- rhombohedral Pb$_2$Cs$_2$AsP (R3m), 2 + 2 superlattice: HSE calculated band gap 0.78 eV
- LuScNAs (P2/m), 1 + 1 superlattice: OFR2 (remark: doubtful: it includes the strain energy of another functional's geometry) formation energy -1.59 eV/atom
- orthorhombic Y$_2$CrFeIn intermetallic (Pmmm), 1 + 1 superlattice: r²SCAN formation energy 0.07 eV/atom
- delafossite ScAgO$_2$: HSE06+BSE binding energy of the lowest direct exciton 0.341 eV, energy of the lowest bright exciton 3.898 eV, refractive index at 589 nm with excitons 2.451
- orthorhombic InSe (indium(II) selenide) (Pnnm): SevenNet-l3i5 (machine-learned potential) volume 29.0 Å³/atom
- tetragonal potassium titanium chloride (K$_2$TiCl$_5$) (P4/mmm): rMS-RPBEl (remark: doubtful: it includes the strain energy of another functional's geometry) formation energy -1.74 eV/atom
- InAlSe3 (R3m): r2SCAN+D3(BJ) formation energy -0.82 eV/atom
- wurtzite GaAs (P63mc): MACE-MPA-0+D3(BJ) (machine-learned potential) volume 22.9 Å³/atom [experimental value: GaAs (F-43m): volume 22.59 Å³/atom (diffraction)]
- Cu4Ge2TeSSe4 (Cm, No. 8), 2 + 2 superlattice: GGA-PBEsol volume 21.4 Å³/atom
- orthorhombic MgPd$_3$ intermetallic (Pmmn): MGGAC density of states within about 0.4 eV of the Fermi level 0.699 states/eV per atom
- Li2MnBr4 (Cmmm): GGA-PBEsol magnetic moment 0.71 μB/atom
- cubic cobalt nickel sulfide (CoNi$_3$S$_4$) (P-43m): GGA-PBEsol formation energy -0.43 eV/atom
- cubic NbFeCo$_4$ intermetallic (F-43m): mBEEF magnetic moment 1.33 μB/atom
- hexagonal Ru$_2$BC (P-6m2), 1 + 1 superlattice: MACE-MPA-0 (machine-learned potential) shear modulus (Hill average) 144.9 GPa, Young's modulus (Hill average) 387.4 GPa, elastic constant C11 606.6 GPa, elastic constant C12 288.7 GPa, elastic constant C13 258.2 GPa, elastic constant C33 740.8 GPa
- rhombohedral mercury bismuth arsenide (HgBiAs) (R3m): HSE calculated band gap 0.00 eV
- tetragonal zirconium ruthenium germanide (ZrRu$_2$Ge$_2$) (I4/mmm): GGA-PBEsol elastic Debye temperature 334.7 K